First-principles data

formula & space group & case & functional & remark & result & experimental value \\
\hline
InGa2Al2P5 & Cm & - & MACE-MPA-0 (machine-learned potential) & - & Debye temperature ΘD from the average sound velocity 403.9 K & - \\
PbHfO3(010) surface & P2_1/m & t_film = 10.3 Å & DFT-PBEsol & - & surface energy σ 0.81 J/m² & - \\
In5Sn6(110) surface & C2/m & t_film = 5.4 Å & DFT-HSE06 & - & density of states within about 0.2 eV of the Fermi energy 0.409 states/eV per atom & - \\
GdTlS2 & R-3m & P substituting for S, 7.14% P & DFT-PBEsol & - & calculated largest energy gap near the Fermi level 0.459 eV; calculated E_LUMO − E_HOMO 0.000 eV & - \\
WC-type MoP & - & - & DFT-PBEsol & - & cell volume per atom 14.1 Å³ per atom & volume 14.35 Å³/atom (diffraction) \\
CdZn5SSe5 & Cm & neutral Zn vacancy (site 4 of 5), 36-atom cell, from the pure elements & r²SCAN+D3(BJ)-ATM & - & E_form 3.76 eV & - \\
Cu4Ni2SiGeO10 & Cm & - & PET-OMat-S (machine-learned potential) & - & transverse sound velocity vt of the polycrystalline aggregate 2.938 km s⁻¹; Debye temperature ΘD from the average sound velocity 429.9 K & - \\
HfNb2WN4 & P-6m2 & neutral tungsten vacancy (V_W), periodic cell with 32 atoms & DFT-r2SCAN & - & density of states within about 0.4 eV of the Fermi energy 0.292 states/eV per atom & - \\
ZrSnO4(100) surface & I-4m2 & t_film = 9.9 Å & TASK & - & electron affinity 2.76 eV & - \\
Li3YAs2 & - & thin (10-10)-oriented layer, thickness ≈ 11 Å, indices referred to the ordered cell, Na substituted for the outermost Li & DFT-HSE06 & - & electron affinity 2.63 eV & - \\
InGaAl5P7 & R3m & neutral aluminum vacancy (V_Al) (site 4 of 5), 42-atom cell, chemical potentials of the pure elements & DFT (LDA) & doubtful: it includes the strain energy of another functional's geometry & E_form 5.29 eV & - \\
WNbS4 & P-6m2 & - & DFT-r2SCAN & - & density of states within about 0.4 eV of the Fermi energy 0.366 states/eV per atom & - \\
Fe2CoAl & F-43m & - & PET-OMat-S (machine-learned potential) & - & longitudinal sound speed in the polycrystalline material 6.553 km s⁻¹; transverse sound velocity vt of the polycrystalline aggregate 3.562 km s⁻¹; Debye temperature ΘD from the average sound velocity 524.8 K & - \\
IrCo7Ni2(110) surface & C2/m & t_film = 9.8 Å & DFT-HSE06 & doubtful & vacuum work function 4.35 eV & - \\
Sc2AgAuSn2S8 & Imm2 & - & SOGGA11 & doubtful: the gap is so narrow that the bands may be inverted & harmonic average of the effective mass of holes over crystal directions 0.595 m_e & - \\
SrRh2Zn(11-20) surface & R-3m & t_film = 10.9 Å & DFT-r2SCAN & - & density of states within about 0.2 eV of the Fermi energy 0.829 states/eV per atom & - \\
Ba2CuN2 & I4/mmm & neutral O interstitial, 25-atom cell, from the pure elements & DFT-PBEsol & - & E_form -1.79 eV & - \\
KLiBr2 & Cmcm & - & mBEEF & - & calculated bandgap energy 5.55 eV & - \\
Cu2HgSnSe2Te2 & C2 & tin-site indium (In_Sn), with 25% indium & r²SCAN+SOC & - & density of states within about 0.4 eV of the Fermi energy 0.289 states/eV per atom & - \\
Zr5In(100) surface & Cmmm & t_film = 4.4 Å & DFT-HSE06 & - & density of states within about 0.2 eV of the Fermi energy 0.951 states/eV per atom & - \\
Pt2Ag(10-10) surface & P-3m1 & t_film = 11.9 Å & DFT-PBEsol & - & surface energy σ 1.81 J/m² & - \\
SnZnGe2O6 & C2/c & - & vdW-DF-C09 & doubtful: it includes the strain energy of another functional's geometry & E_f -1.50 eV per atom & - \\
Ga2AsSb & P1 & gallium-site cadmium (Cd_Ga) (site 4 of 4), 1/16 substitution & DFT-HSE06 & - & calculated largest energy gap near the Fermi level 0.365 eV; calculated E_LUMO − E_HOMO 0.000 eV & undoped GaAs0.5Sb0.5 (alloy, F-43m): band gap 0.81 eV \\
CdHgZnSe3 & P1 & - & PBEsol+D3(BJ) & - & calculated E_LUMO − E_HOMO 0.039 eV & - \\
Cd4Hg3Te7 & C2 & tellurium-site sulfur (S_Te) (site 5 of 7), 1/14 substitution & DFT-HSE06 & - & lattice parameter a 6.520 angstrom; unit cell dimension b 45.49 angstrom; length of lattice vector c 4.611 angstrom; average of the 4 shortest interatomic distances from the doping site 2.601 angstrom; lattice volume change on a per-atom basis -2.265 % & - \\
V2MoB6 & P6/mmm & - & r²SCAN+SOC & - & density of states within about 0.4 eV of the Fermi energy 0.399 states/eV per atom & - \\
MgCN2(110) surface & I-42d & t_film = 9.5 Å & HISS & doubtful: the cells may differ in a second way, such as a distortion that only some of them made, so their differences needn't come from the stated change & electron affinity 1.80 eV & - \\
Sr3Ag8Sn & Cm & neutral Ar interstitial, 36-atom cell & DFT-HSE06 & - & density of states within about 0.4 eV of the Fermi energy 0.320 states/eV per atom & - \\
WRuCu2Al6 & C2 & copper-site nickel (Ni_Cu) (14-fold site), 1/6 substitution & DFT-r2SCAN & - & substitution energy E_sub -0.77 eV & - \\
Ir2O2F3 & - & thin (001)-oriented layer, film thickness ~11 Å, plane indexed on the ordered lattice & DFT-HSE06 & doubtful: the cells may be in different spin or electronic states, so their differences needn't come from the stated change & density of states within about 0.2 eV of the Fermi energy 0.258 states/eV per atom & - \\
Pb2Sn2HgS5 & Cm & sulfur-site bromine (Br_S) (site 5 of 5), 1/15 substitution & DFT-r2SCAN & - & lattice parameter a 7.354 angstrom; unit cell dimension b 4.236 angstrom; length of lattice vector c 17.19 angstrom; average of the 6 shortest interatomic distances from the doping site 3.195 angstrom; lattice volume change on a per-atom basis 3.292 % & - \\
CrPdAu2 & P4/mmm & neutral palladium antisite on the chromium site (Pd_Cr), periodic cell with 32 atoms & DFT-PBEsol & - & density of states within about 0.4 eV of the Fermi energy 0.718 states/eV per atom; spin polarization around the Fermi energy 70.65 %; total magnetic moment per cell 27.73 Bohr magnetons; largest single-site spin moment (m_max) 3.578 Bohr magnetons & - \\